Simulation summary

* orthorhombic Ba$_2$Lu$_2$O$_5$ (space group Pbam, no. 55): HSE06 volume 17.2 Å3/atom
* tetragonal Ta$_2$B (space group I4/m, no. 87), without spin polarization: PBE volume 13.7 Å3/atom; vs experiment: Ta2B (I4/mcm): volume 13.56 Å³/atom (diffraction)
* orthorhombic Rh$_3$B (space group Pnma, no. 62): r²SCAN volume 11.9 Å3/atom
* orthorhombic LiCuO$_2$ (space group Cmcm, no. 63): r2SCAN+rVV10 volume 10.3 Å3/atom